[GGA-PBEsol] trigonal Sc5GaN6 (space group P-3m1, No. 164): density = 4.830 g/cm³, mean distance to the nearest neighbour = 2.208 Å, lattice constant a = 3.142 Å, lattice constant c = 15.23 Å, mean distance from the Ga site to its 6 nearest neighbours = 2.163 Å
[GGA-PBEsol] cubic ZnAg2Sn (space group Fm-3m, No. 225): density = 9.116 g/cm³, mean distance to the nearest neighbour = 2.871 Å, lattice constant a = 6.629 Å, mean distance from the Zn site to its 8 nearest neighbours = 2.871 Å
[GGA-PBEsol] h-WO3 (space group P6/mmm, No. 191): density = 6.381 g/cm³, mean distance to the nearest neighbour = 1.906 Å, lattice constant a = 7.408 Å, lattice constant c = 3.808 Å, shortest distance from W to another atom = 1.904 Å; vs observed: a = 7.298, c = 3.899 Å (powder, diffraction); WO3 (P21/c): density 7.27 g/cm³ (X-ray density)
[r²SCAN] monoclinic Ag5In4Sn (space group Cm, No. 8): density = 8.601 g/cm³, mean distance to the nearest neighbour = 2.903 Å, lattice constant a = 19.45 Å, lattice constant b = 3.071 Å, lattice constant c = 7.226 Å, β of the conventional cell = 91.82 °
[GGA-PBEsol] rock-salt YAs (space group Fm-3m, No. 225): density = 5.735 g/cm³, mean distance to the nearest neighbour = 2.873 Å, lattice constant a = 5.746 Å, mean distance from the As site to its 6 nearest neighbours = 2.873 Å; vs observed: density 5.59 g/cm³ (cubic), a = 5.796 Å (NaCl structure)
[GGA-PBEsol] rhombohedral LaCu3S3 (space group R-3, No. 148): density = 5.574 g/cm³, mean distance to the nearest neighbour = 2.389 Å, lattice constant a = 6.672 Å, lattice constant c = 19.74 Å, mean distance from the La site to its 6 nearest neighbours = 2.849 Å
[GGA-PBE] trigonal InGa3P4 (space group P3m1, No. 156): density = 4.186 g/cm³, mean distance to the nearest neighbour = 2.407 Å, lattice constant a = 3.959 Å, lattice constant c = 26.18 Å, mean distance from the P site to its 4 nearest neighbours = 2.436 Å
[GGA-PBEsol] Sn3CO8 (space group C2): density = 5.547 g/cm³, mean distance to the nearest neighbour = 1.763 Å, lattice constant a = 5.904 Å, lattice constant b = 5.713 Å, lattice constant c = 8.811 Å, β of the conventional cell = 91.69 °
[GGA-PBEsol] Cd3Ga5 (space group Pmm2): density = 7.403 g/cm³, mean distance to the nearest neighbour = 2.955 Å, lattice constant a = 2.999 Å, lattice constant b = 9.908 Å, lattice constant c = 5.177 Å, mean distance from the Ga site to its 12 nearest neighbours = 3.001 Å
[GGA-PBEsol] Pd4In (space group P-6m2): density = 11.34 g/cm³, mean distance to the nearest neighbour = 2.712 Å, lattice constant a = 2.921 Å, lattice constant c = 21.42 Å, mean distance from the Pd site to its 12 nearest neighbours = 2.820 Å
[GGA-PBE] trigonal ZrSiCSn (space group P3m1, No. 156) (remark: doubtful: the cell's symmetry or starting geometry may have kept it from a lower structure): density = 5.371 g/cm³, mean distance to the nearest neighbour = 2.146 Å, lattice constant a = 3.365 Å, lattice constant c = 7.882 Å, mean distance from the Zr site to its 3 nearest neighbours = 2.828 Å
[GGA-PBE] orthorhombic KYZr2O6 (space group Amm2, No. 38): density = 4.680 g/cm³, mean distance to the nearest neighbour = 2.150 Å, lattice constant a = 8.321 Å, lattice constant b = 5.794 Å, lattice constant c = 5.982 Å, mean distance from the K site to its first shell of neighbours = 2.895 Å